compound; space group; case; theory; result; experimental value
YCo3; R-3m; -2.4% (0001) biaxial strain; GGA-PBEsol; strain perpendicular to the (0001) plane 2.215 %; -
Cr2SbP2; P63/mmc; -; vdW-DF2; density of states within about 0.2 eV of the Fermi energy 1.031 states/eV per atom; -
HfMoCSi; R3m; -; SevenNet-l3i5 (machine-learned potential); minimum optical phonon frequency ω_min at the Γ point (imaginary modes negative) 132.1 cm^-1; -
KBiHf2O6; Pmm2; -; GGA-PBE; effective mass of electrons 1.38 m_e; -
WS2; P63/mmc; -; PBE+D3(BJ); volume per atom 17 Å3/atom; volume 17.68 Å³/atom (diffraction)
rutile TiO2; P42/mnm; +0.5% biaxial strain in the (001) plane; r²SCAN+D3(BJ); computed minimum vertical band gap 2.231 eV; unstrained TiO2 (rutile, P42/mnm): smallest direct gap 3.2 eV
SnBiSbTe4; -; atomically thin sheet, +3% in-plane uniaxial strain perpendicular to the shortest lattice vector, other dimensions fixed; GGA-PBE; computed minimum vertical band gap 0.826 eV; -
VNbCN; P3m1; -1.5% (11-20) biaxial strain; r²SCAN+rVV10; computed electronic band gap 0.0 eV; -